Simulation summary

Q: What does DD-PBE0 give for triclinic C₆H₈B₂Se₄ in P-1, No. 2?
A: The computed electronic band gap is 4.23 eV.

Q: What does MS-B86bl give for Al3B5N6As2 in Pmm2 (remark: doubtful: it includes the strain energy of another functional's geometry)?
A: The enthalpy of formation is -0.17 eV atom⁻¹.

Task: estimate the PBEsol+D3(BJ) result for urea phase IV (CH₄N₂O) (under 1 GPa).
Answer: directionally averaged hole effective mass (harmonic mean) 2.918 m_e

Q: What does r2SCAN give for orthorhombic Ti₃Ni₄Ge₄ in Immm, No. 71 (under 6 GPa)?
A: The d_max from Ni to its first coordination shell is 2.743 Å and the ΔV/V0 is -3.241 %.

Task: estimate the PET-MAD-S 1.6 (machine-learned potential) result for rhombohedral Hf₂Ga₂C in R-3m, No. 166.
Answer: lowest optical-branch frequency at the BZ center (negative for an imaginary mode) 71.76 cm^-1

Task: estimate the EAM (force field) result for Pt2NiAgCo8 in P2/m (+2% uniaxial strain along [010]).
Answer: strain energy per atom 1.128 meV per atom and uniaxial stress (tension positive) 1.589 GPa

Q: What does r2SCAN give for trigonal Mg₂Ti₄CN in P-3m1, No. 164 (uniaxial strain ∥ [0001]: -3%)?
A: The average transverse strain is 0.333 %.

Task: estimate the HSE06 result for tetragonal Ti₂Fe₂Rh₂GaAl in P-4m2, No. 115.
Answer: average volume per atom 12.9 Å^3/atom

Task: estimate the PBEsol result for orthorhombic Sn₃S in Pmm2, No. 25 (+3% equibiaxial strain in (001), other strain components zero).
Answer: strain energy per atom 17.85 meV per atom and mean in-plane stress σ∥ (positive = tensile) 3.409 GPa

Q: What does MACE-MPA-0+D3(BJ) (machine-learned potential) give for monoclinic Cu₂ZnIn₂Se₅ in Cm, No. 8?
A: The enthalpy of formation is -0.46 eV atom⁻¹.

Q: What does r2SCAN give for Cd8S3O2SeTe2 in Pmm2?
A: The enthalpy of formation is -0.72 eV atom⁻¹.

Task: estimate the LDA result for monoclinic Ga₂F₃ in C2/m, No. 12 (under 4 GPa) (remark: doubtful).
Answer: directionally averaged hole effective mass (harmonic mean) 1.957 m_e

Task: estimate the r2SCAN result for monoclinic Mg₂Co₂Ga₃ in C2/m, No. 12 (+2% isotropic strain within the (001) plane).
Answer: computed electronic band gap 0.00 eV

Q: What does PBEsol give for rhombohedral LiFeSn₂O₆ in R3, No. 146 (uud state) (remark: doubtful)?
A: The computed electronic band gap is 0.77 eV.

Q: What does r²SCAN+rVV10 give for Pd4In3 in I4/mmm (remark: doubtful: it includes the strain energy of another functional's geometry)?
A: The enthalpy of formation is -0.45 eV atom⁻¹.

Task: estimate the PBEsol result for tetragonal Zr₂CoNiSb₂ in P-4m2, No. 115.
Answer: average volume per atom 18.4 Å^3/atom

Q: What does r²SCAN+rVV10 give for monoclinic C₁₀H₈N₂S₂ in P2₁/c, No. 14 (under 4.5 GPa)?
A: The average volume per atom is 8.7 Å^3/atom.
Measurements on C10H8N2S2 (P21/c) at ambient pressure find a volume of 10.94 Å³/atom (153 K, diffraction).

Q: What does LDA give for C6H6O4 in P21 (remark: doubtful)?
A: The directionally averaged hole effective mass (harmonic mean) is 4.393 m_e.

Task: estimate the r2SCAN result for tetragonal Rh₂CoPb in I4/mmm, No. 139 (remark: doubtful: it relaxed to a cell whose proportions differ from the given one's by over 8%).
Answer: elastic constant C12 122.1 GPa, elastic constant C13 174.1 GPa, elastic constant C33 205.3 GPa, elastic constant C44 79.05 GPa, largest on-site spin moment 2.114 μ_B and Poisson's ratio (Hill) 0.383

Q: What does PBEsol give for RuTi2O6 in P312?
A: The net magnetic moment μ is 0.21 μB per atom.

Task: estimate the mBEEF result for IrAgCu2Co4 in P3m1.
Answer: net magnetic moment μ 1.02 μB per atom

Task: estimate the M06-HF result for MgHg2S3 in Imm2.
Answer: computed electronic band gap 6.08 eV

Task: estimate the r2SCAN result for Zr2PdSi2 in Immm (at 1.5 GPa).
Answer: average volume per atom 16.8 Å^3/atom

Task: estimate the r2SCAN result for hexagonal Hf₆RhPb₂ in P-62m, No. 189 (uniaxial strain ∥ [0001]: -1%) (remark: doubtful).
Answer: strain energy per atom 0.715 meV per atom